When SnZr3 in Fm-3m is calculated with DFT-PBE, the volume is 22.4 Å³ per atom. As measured, SnZr3 (Pm-3n) has a volume of 22.31 Å³/atom (diffraction).
When GeTe in Pnma is calculated with DFT-r2SCAN, the calculated smallest direct gap is 0.683 eV.
When La2NP in R-3m (under biaxial strain of -1.5% in the (0001) plane) is calculated with DFT-PBE, the lattice constant a is 3.926 Å, the lattice constant c is 20.16 Å, the density is 5.973 g/cm³, the mean distance to the nearest neighbour is 2.767 Å, the shortest distance from P to its first shell of neighbours is 2.945 Å and the longest distance from P to its first shell of neighbours is 2.945 Å.
We ran DFT-r2SCAN on stannite SnCdCu2Se4 in I-42m (uniaxial strain ε = +3% along [110]) and found that its volume is 24.8 Å³ per atom. Experimentally, unstrained SnCdCu2Se4 (I-42m) has a volume of 24.26 Å³/atom (diffraction).
When Mo2W in Fmmm (under biaxial strain of -1% in the (100) plane) is calculated with DFT-PBE, the volume is 15.7 Å³ per atom.
When CdLi2SiO4 in C222_1 (uniaxial strain ε = +1.5% along [001]) is calculated with DFT-PBE, the mean electron mass is 0.48 electron masses.
We ran DFT-PBEsol on Mn3Ir in P63/mmc (+1.6% biaxial strain in the (11-20) plane, other dimensions held) and found that its density of states within about 0.2 eV of the Fermi level is 1.115 states/eV per atom, its energy relative to the unstrained cell is 13.33 meV/atom and its mean in-plane stress, positive in tension is 11.54 GPa.
We ran DFT-PBE on VRb2PAs in Immm (at p = 4.5 GPa) and found that its net moment is 0.40 μB per atom.
When ZrSi4C3Ge2 in P3m1 is calculated with r2SCAN+rVV10 (remark: doubtful: it includes the strain energy of another functional's geometry), the energy of formation is 0.06 eV per atom.
We ran PET-OMat-S (machine-learned potential) on AlSbFe2O6 in R3 and found that its lowest optical phonon at the zone centre (negative if imaginary) is 143.6 cm⁻¹.
When In2AlAs3 in C222 is calculated with DFT-PBE, the mean electron mass is 0.03 electron masses.
We ran DFT-PBEsol on TiCuPSb in P3m1 (at p = 2 GPa) and found that its density of states within about 0.2 eV of the Fermi level is 0.398 states/eV per atom and its mean Fermi velocity is 5.560 10⁵ m/s.
When Mo2Nb2Se5Te3 in Pm (uniaxial strain ε = -0.8% along [001]) is calculated with r2SCAN+rVV10, the volume is 23.3 Å³ per atom.
We ran SevenNet-0 (machine-learned potential) on ZrNbSn2O6 in P4/mmm and found that its energy of formation is -2.09 eV per atom.
When Al3PAs2 in Cm is calculated with DFT-PBE, the bulk modulus is 72 GPa.
When PtTi2Se2Te4 in P3m1 is calculated with rev-vdW-DF2, the volume is 25.2 Å³ per atom.